Computed values

NpCu<sub>3</sub>Br<sub>8</sub> [R-3m, no. 166] by r²SCAN+rVV10 -> formation energy from the elements -0.88 eV per atom
Sn<sub>8</sub>Mg<sub>3</sub>Ba<sub>3</sub> [Immm, no. 71] by r2SCAN -> ρλ figure of merit along the worst transport axis 60.6 ×10⁻¹⁶ Ω m²
CsCr(SO4)2 [P-3] by r²SCAN+U -> closest S–O contact distance 1.45 angstrom, closest Cr–O contact distance 1.98 angstrom, closest Cs–O contact distance 3.09 angstrom
CoF2 [Pbcn] by r²SCAN+U -> largest magnetic moment from the spin density integrated over an atomic sphere 2.64 μB, average spin splitting in the highest 1 eV of occupied states 0.021 eV, avg. spin splitting (CBM to CBM + 1 eV) 0.010 eV, stabilization energy of the best altermagnetic state over the best competing magnetic state 3.8 meV per magnetic atom; vs measured: CoF2 (P42/mnm): ordered moment 2.57 μB (for Co, at a low temperature)
BiSnSe3 [P21/m] by HSE06 -> computed band gap E<sub>g</sub> 0.00 eV
BaXe<sub>5</sub>F<sub>22</sub>As<sub>2</sub> [Fmmm, no. 69] by r²SCAN shifted to the HSE06 gap -> long-wavelength limit of the optical refractive index n<sub>∞</sub> 1.57, ε<sub>inf</sub> 2.45, refractive index at 589 nm 1.59, birefringence in the long-wavelength limit 0.218, refractive-index anisotropy at 589 nm 0.236, Abbe number 42
AlInY [P-6m2, no. 187] by r2SCAN -> real part ε<sub>1</sub> of the complex permittivity for 633 nm light 4.3, ε″(633 nm) 22
Co<sub>2</sub>ThGeC [Cmcm, no. 63] by r2SCAN -> ⟨q<sub>Bader</sub>⟩(Th) 1.98 e, ⟨q<sub>Bader</sub>⟩(Co) -0.03 e, ⟨q<sub>Bader</sub>⟩(Ge) -0.52 e, ⟨q<sub>Bader</sub>⟩(C) -1.40 e
Zn<sub>3</sub>Rh<sub>2</sub>Ti<sub>3</sub> [P-62m, no. 189] by r2SCAN -> CIELAB lightness 80, CIELAB a* 4, b* 5, metric chroma C*<sub>ab</sub> 6
ZnMg<sub>14</sub>Sb [Amm2, no. 38] by r2SCAN -> imaginary part of the dielectric constant due to interband transitions at 3 eV 4.3, imaginary part of the dielectric constant due to interband transitions at 5 eV 0.96
Pt<sub>2</sub>IrFe<sub>2</sub> [Immm, no. 71] by r2SCAN -> formation energy from the elements -0.22 eV per atom
Cd<sub>2</sub>SrRb<sub>2</sub>S<sub>4</sub> [C2/m, no. 12] by r²SCAN+rVV10 -> computed E<sub>g</sub> (direct) 2.12 eV